Calculations on LaPd2Si2 (I4/mmm) with PBEsol yield a lattice parameter a of 4.2423 angstrom and a cell parameter along the c axis of 9.9042 angstrom. Experimentally, it has a = 4.284, c = 9.862 Å (ThCr2Si2-type tetragonal, powder X-ray diffraction). With r2SCAN, we obtain for a N-for-O substitution complexed with a F-for-O substitution in zinc oxide (charge 0, Cs symmetry, local vibrational mode: the 2nd highest of 4) (remark: its lab check passed, but had no case like this) a wave number within the harmonic approximation of 651 cm-1, a harmonic mode frequency ω (72-site supercell, Brillouin zone sampled at one point) of 653 cm-1 and a harmonic LVM frequency (defect nitrogen as ¹⁵N instead of ¹⁴N) of 633 cm-1. Calculations on an O atom (bonded to 4 In; 3.09 Å from the defect) at interstitial H (charge -1; as a hydroxyl; nearest metals In at 2.6 Å, In at 2.6 Å, Zn at 2.7 Å, In at 2.8 Å and In at 2.8 Å) in amorphous In-Ga-Zn oxide (In:Ga:Zn = 4:1:1) with r2SCAN (remark: not checked against measurements; a learned potential made the glass; metals trap two of the electrons, and in HSE06 such forms are almost never as stable as charge +1; without the cell's charged background, about 0.2 eV higher per unit of positive charge; with the core hole its sign may differ) yield an initial-state chemical shift of the O 1s binding energy from its mean in the defect-free film of 0.13 eV and an initial-state contribution to the O 1s binding energy shift, referenced to the same atom with no defect present of 0.26 eV. With r2SCAN with a full core hole, we obtain for an O atom (neighbours Zn at 1.92 Å (which has 4 O), Zn at 1.95 Å (5 O), Zn at 1.98 Å (4 O), In at 2.09 Å (5 O)) in non-crystalline In-Zn oxide of metal composition In:Zn = 1:1 (defect-free, quenched sample 3, 1 eV broadening, energy scale calibrated to ZnO's measured peak) (remark: not checked against measurements; a learned potential made the glass) a σ_peak of the O K-edge absorption (single peak) of 1.07 Mb. Calculations on the Mg + Au system (two neutral atoms in free space) (lowest electronic state found, relative to the separate atoms) with scalar-relativistic CCSD(T) (remark: not checked against measurements) yield an interatomic potential energy U(r) at r = 0.6 Å of 784.4 eV, an interatomic potential energy U(r) at r = 0.7 Å of 464.6 eV, an interatomic potential energy U(r) at r = 0.8 Å of 288.0 eV, an interatomic potential energy U(r) at r = 0.9 Å of 183.7 eV, an interatomic potential energy U(r) at r = 1 Å of 119.3 eV and an interatomic potential energy U(r) at r = 1.1 Å of 77.17 eV. Calculations on gaseous TiCl4(PH3) (name: tetrachloro(phosphine)titanium) with ωB97X-D3(BJ) yield a Ti partial atomic charge (Hirshfeld) of 0.34 e, a lowest Cl Hirshfeld atomic charge of -0.15 e, a Hirshfeld charge of the most positive chlorine atom of -0.14 e and a net charge on coordinated phosphine from Hirshfeld population analysis of 0.23 e. With r2SCAN, we obtain for a vacant O site with 2 N occupying 2 adjacent O sites, near the amorphous Al2O3/amorphous InGaZnO4 interface (5.1 Å into the amorphous Al2O3 from interface 1) (remark: one site in one model; a metastable level in HSE06; the glass itself may hold the carrier; the defect moves or rebonds away from this site; includes a wider rearrangement of the stack; the same calculation in HSE06 missed its lab check) an ε(+2/+1) − E_VBM, a-InGaZnO4 of 1.31 eV and an ε(+1/0) − E_VBM, a-InGaZnO4 of 1.19 eV. With HSE06 on r2SCAN geometries, we obtain for an O atom (bonded to 2 In, 1 Ga and 1 Zn; to 1 In, 1 Ga and 1 Zn without the defect; 2.55 Å from the defect) at an O vacancy (charge +2; the missing O was bonded to 1 In, 1 Ga and 2 Zn; nearest metals Ga at 2.4 Å, In at 2.5 Å, Zn at 2.5 Å, Zn at 2.8 Å and Ga at 3.2 Å) in low-density a-InGaZnO4 model with ρ = 5.53 g·cm⁻³ (remark: such values missed their lab check; a learned potential made the glass) a ¹⁷O quadrupolar coupling constant C_Q of -3.03 MHz. With rev-vdW-DF2, we obtain for dicobalt hexacarbonyl tert-butylacetylene adsorbed on bare Rh(111) (coverage 1.01 per nm², intact) (remark: at best metastable, as a reacted form is lower in r2SCAN+rVV10) a shortest C(adsorbate)-Rh(surface) bond length of 1.94 angstrom. With r2SCAN+rVV10, we obtain for the reaction HfCp(NMe2)3 → C11H22HfN3* + H* (by C-H scission; HfCp(NMe2)3 = (cyclopentadienyl)tris(dimethylamido)hafnium) at a full inhibitor layer of butylamine (bound by BuNH2 → C4H10N* + ½ H2; 6.1 per nm²) on bare W(110) surface (1.48 nm² cell) (remark: not checked against measurements; from a constrained structure, not a true saddle; the inhibitors move aside, over an unknown barrier) a transition-state energy relative to the separated reactants of 7.13 eV, an energy barrier with respect to the adsorbed state of 7.75 eV and an ETS(inhibited) − ETS(uninhibited), each at its best site of 10.34 eV. Calculations on the reaction Ru(MeCp)2(g) + 24 H2O(g) → Ru(s) + 12 CO2(g) + 31 H2(g) with rev-vdW-DF2 (remark: this method missed its lab check, putting depositions too far uphill) yield a reaction energy (electronic) of 10.92 eV, a ΔG_rxn (200 °C, each gas at 1 bar) of -3.58 eV, a ΔG_rxn (300 °C, each gas at 1 bar) of -5.47 eV and a ΔG_rxn (400 °C, each gas at 1 bar) of -7.45 eV. With HSE06, we obtain for molecular O2 at an interstitial site in a-In-Ga-O (In:Ga atomic ratio 1:1) (at a site beside a void where it rests at charge 0 as a triplet O2 molecule, with O bonded to no metal, and O bonded to no metal) (remark: a learned potential made the glass; not checked against measurements, and a related check on crystals missed; one site in one model; includes a lasting rearrangement of the glass) a transition level ε(2−/0) measured down from the CBM of 0.66 eV and a transition level ε(2−/−) measured down from the CBM of 1.05 eV.